- PdLuGe [P-62m, hexagonal]: DFT-r2SCAN heat of formation -1.0 eV per atom
- ThMgSi2 [I41/amd]: DFT-r2SCAN heat of formation -0.5 eV per atom
- Na3Sr3GaAs4 [P63mc]: DFT-r2SCAN heat of formation -1.0 eV per atom
- BiRh3Mg2 [P-3m1, trigonal]: DFT-r2SCAN heat of formation -0.4 eV per atom
- Cr3Si-type Mo3Si: DFT-r2SCAN heat of formation -0.3 eV per atom; vs measured: formation enthalpy -0.324 eV per atom (give or take 0.016, at 298 K, by combustion calorimetry)
- Ruddlesden–Popper Ti2Sr3O7: DFT-r2SCAN heat of formation -3.4 eV per atom
- Fe8Mn [I4/mmm, tetragonal]: DFT-r2SCAN heat of formation 0.0 eV per atom
- HgAg2TeBr2 [Cmc21, orthorhombic]: r2SCAN+rVV10 heat of formation -0.3 eV per atom
- Al2Se3 [Cc]: DFT-r2SCAN heat of formation -1.0 eV per atom; vs measured: formation enthalpy -566.9 kJ/mol (monoclinic, 298.15 K)
- LiLa2FeO6 [R-3]: r2SCAN+U heat of formation -2.8 eV per atom
- W3Ta [Immm, orthorhombic]: DFT-r2SCAN heat of formation -0.1 eV per atom
- PtV2N [P63/mmc, hexagonal]: DFT-r2SCAN heat of formation -0.9 eV per atom
- Mn2Rb3F7 [I4/mmm, tetragonal]: r2SCAN+U heat of formation -3.0 eV per atom
- Sc4TlS3 [P63/mmc, hexagonal]: DFT-r2SCAN heat of formation -1.7 eV per atom
- Ni4CoRa2Si4 [C2/m, monoclinic]: DFT-r2SCAN heat of formation -0.4 eV per atom
- WHf3N4 [Pm-3m, cubic]: DFT-r2SCAN heat of formation -1.4 eV per atom